Simulation summary

Calculations on CdI2-type RhTe2 with vdW-DF2 (remark: doubtful: it relaxed to a cell whose proportions differ from the given one's by over 8%) yield a volume of 29.3 Å³ per atom. Experimentally, RhTe2 (Pa-3) has a volume of 22.27 Å³/atom (diffraction).